Simulation summary

- MoWSe₄ (P-6m2), neutral Se vacancy defect (next to 3 Mo), simulation box of 24 atoms: HSE06@PBE calculated widest gap in the density of states around EF 0.736 eV, calculated E_gap (HOMO-LUMO) 0.736 eV; vs measured: Mo0.5W0.5Se2 (monolayer, P63/mmc): optical gap = 1.65 eV (monolayer, 12 K, photoluminescence)
- baddeleyite-type TaNO, (001) face, slab thickness = 5.1 Å: HSEsol calculated bandgap 2.98 eV; vs measured: bulk TaNO (P21/c): band gap = 2.5 eV
- Sb₆SSe₄Te₄, Si substituting for Sb (site 3 of 4) in a sheet, doped with 5.56% silicon: HSE06 (remark: doubtful) ionization potential 5.06 eV
- FeNiP4 (P2/m): GGA-PBEsol E_f -0.57 eV atom⁻¹
- GeSb₂S₂Te₂ (R3m), 2D form, 1L: LDA (remark: doubtful) E_vac − E_CBM 5.21 eV
- In2PSb (R3m): PET-OMAD-S (machine-learned potential) E_f -0.09 eV atom⁻¹
- GeC (R3m), neutral Ge vacancy defect (site 4 of 5), Ge-rich limit, 30-atom supercell: rSCAN (remark: doubtful: it includes the strain energy of another functional's geometry) formation energy 6.74 eV
- tetragonal LaC₂ (I4/mmm), (001) face, slab thickness = 6.5 Å: GGA-PBEsol (remark: doubtful) work function 4.10 eV